First-principles data

RPBE predicts that the (101) surface of ScCoSn (space group Pnma) has a RPBE adsorption energy of H of -0.80 eV, a ΔE_NH₂* (RPBE) of -0.98 eV and a RPBE adsorption energy difference ΔE_H − ΔE_NH₂ of 0.19 eV.
optB86b-vdW predicts that 3R-NbS₂ has a net magnetization of 0.00 μB/atom.
DD-RSH-CAM with spin-orbit coupling predicts that AgGaGeSe₄ (space group I4̄) has a calculated DD-RSH-CAM minimum direct gap minus fundamental gap of 0.00 eV.
Experiment gives BeSiN2 (Pna21) a volume of 8.36 Å³/atom (diffraction). r²SCAN predicts that orthorhombic BeSiN2 (space group Pna21) (no spin) has a cell volume per atom of 8.3 Å³/atom.